compound, symmetry, system, method, remark, result, measured
B1 HfN, -, -, HSE06, -, single-crystal elastic constant C33 620 GPa; single-crystal elastic constant C44 131 GPa; single-crystal elastic constant C66 131 GPa, "C44 150 GPa (295 K, neutron scattering)"
orthorhombic barium gadolinium indium selenide Ba₂GdInSe₅, Cmc2₁, -, r2SCAN0, -, theoretical energy band gap 3.03 eV, band gap 2.24 eV (diffuse reflectance)
stephanite (Ag₅SbS₄), -, -, RPBE, it relaxed far from the starting structure, heat of formation -0.10 eV atom⁻¹, -
monoclinic thallium mercury telluride Tl₂Hg₃Te₄, C2/c, -, r2SCAN0, -, theoretical Eg (direct) 2.41 eV, optical gap 0.9 eV (at an unstated temperature)
lillianite (Pb₃Bi₂S₆), -, -, PBEsol, from a calculation that gave no moduli, single-crystal elastic constant C11 99.4 GPa; single-crystal elastic constant C12 44.5 GPa; single-crystal elastic constant C13 35.0 GPa; single-crystal elastic constant C33 94.4 GPa; single-crystal elastic constant C44 -3.9 GPa; single-crystal elastic constant C66 40.6 GPa, -
A15 Nb₃Au, -, -, BLYP, -, average volume per atom 18.8 A^3/atom, volume 17.73 Å³/atom (diffraction)
wurtzite-stannite Cu₂CdGeS₄, -, structure from r2SCAN relaxation, r2SCAN0, -, theoretical Eg (direct) 2.57 eV, band gap 2.05 eV (orthorhombic)
post-perovskite CaPtO₃, -, -, BLYP, -, bulk modulus B0 134 GPa, -
zircon-type ErVO₄, -, -, r2SCANh, -, bulk modulus B0 153 GPa, "bulk modulus 134 GPa (single crystal, single-crystal XRD in helium)"
monoclinic chromium fluoride CrF₂, P2₁/c, -, PBE, -, theoretical energy band gap 1.47 eV, -
tetragonal intermetallic YAg₂, I4/mmm, -, BLYP, -, average volume per atom 23.0 A^3/atom, -
hexagonal perovskite Ba₅Ta₄O₁₅, -, -, PBE+D3, -, heat of formation -3.10 eV atom⁻¹, -
monoclinic Li₂WO₃(TeO₃), P2₁/c, -, PBEsol, -, heat of formation -1.93 eV atom⁻¹, -
CaC2-type LuC₂, -, -, BEEF-vdW, -, heat of formation -0.18 eV atom⁻¹, formation enthalpy -117 kJ/mol (298 K)
YAG (Y3Al5O12), Ia-3d, -, revPBE+D3, the highest of several, zone-centre longitudinal optic mode frequency 840 1/cm, -
orthorhombic LuFeO₃, Pnma, -, r2SCAN, -, m_spin(Fe) 3.80 μ_B, "LuFeO3 (P63cm): ordered moment 2.84 μB (for Fe, at 6 K, by neutron diffraction, on a bulk sol-gel sample)"
galena (PbS), Fm3̄m, -, BEEF-vdW, -, frequency of the q = 0 transverse optical mode 27.3 1/cm, "zone-centre TO phonon 67 cm⁻¹ (NaCl type, 77 K)"
triclinic Hg₇InS₆Cl₅, P1̄, -, MS2, -, cell parameter a 7.491 Å; lattice parameter b 10.677 Å; c-axis length 13.840 Å; lattice angle α 109.44 degrees; lattice angle β 105.81 degrees; γ 92.79 degrees, -
rock-salt RbI, Fm3̄m, -, vdW-DF3-opt2, -, single-crystal elastic constant C33 33.1 GPa; single-crystal elastic constant C44 2.6 GPa; single-crystal elastic constant C66 2.6 GPa, C44 2.79 GPa (300 K)
tetragonal Na₂MnGe₂Se₆, I4/mcm, -, vdW-DF-cx, -, m_spin(Mn) 4.09 μ_B, -
PbCl2-type ThS₂, -, -, r2SCAN, -, heat of formation -2.31 eV atom⁻¹, "formation enthalpy -626.3 kJ/mol, or -2.164 eV/atom (298 K)"
titanite-type CaSi2O5, C2/c, -, r2SCAN, -, heat of formation -3.12 eV atom⁻¹, CaSi2O5 (P-1): formation enthalpy -2483 kJ/mol (by high-temperature oxide melt calorimetry)
alpha-Mn₂O₃, Pbca, -, r2SCAN+rVV10, -, cell parameter a 9.355 Å; lattice parameter b 9.423 Å; c-axis length 9.354 Å, "a = 9.405, b = 9.423, c = 9.416 Å (diffraction, on the paper's own axes)"
cubic intermetallic ErPdBi, F4̄3m, -, LAK, -, bulk modulus B0 76 GPa, -
rutile SnO₂, P4₂/mnm, structure from r2SCAN relaxation, r2SCAN with independent particles and G0W0's gap, -, electronic dielectric constant 3.63, electronic permittivity 3.9 (rutile)
orthorhombic calcium copper oxide Ca₂CuO₃, Immm, -, rev-vdW-DF2, -, aggregate shear modulus 66.7 GPa; isotropic Young's modulus 169 GPa; isotropic Poisson ratio ν 0.264; single-crystal elastic constant C11 184 GPa; single-crystal elastic constant C12 34.6 GPa; single-crystal elastic constant C13 47.8 GPa, -
AlSb, F-43m, -, BEEF-vdW, -, longitudinal velocity of sound 4.63 km s⁻¹; transverse speed of sound 2.68 km s⁻¹; characteristic Debye temperature Θ 282 K, "longitudinal speed of sound 4.91 km/s, transverse speed of sound 2.84 km/s, Debye temperature 292 K (zincblende, 300 K)"
cubic sodium iodide NaI, Fm3̄m, -, r2SCAN+D4, without LO-TO splitting, highest-frequency Γ mode without LO–TO splitting 120 1/cm, "NaI (Fm-3m): highest zone-centre phonon 115 cm⁻¹ (film, far-infrared transmission)"
Ca3Fe2Si3O12, Ia-3d, -, vdW-DF-cx, -, average volume per atom 11.0 A^3/atom, "volume 10.97 Å³/atom (293 K, diffraction)"
hexagonal Ba₃NiSb₂O₉, P6₃mc, -, r2SCAN0, -, cell parameter a 5.766 Å; c-axis length 14.228 Å, "a = 5.837, c = 14.392 Å (hexagonal elpasolite, X-ray diffraction)"
pyrope (Mg₃Al₂Si₃O₁₂), -, structure from r2SCAN relaxation, LC-ωPBE, -, theoretical Eg (direct) 12.86 eV, "band gap 8.7 eV (pyrope, 300 K, normal-incidence specular reflectance)"
beta-Ga₂O₃, C2/m, structure from r2SCAN relaxation, HSE06, -, theoretical energy band gap 4.18 eV, band gap 4.9 eV (direct)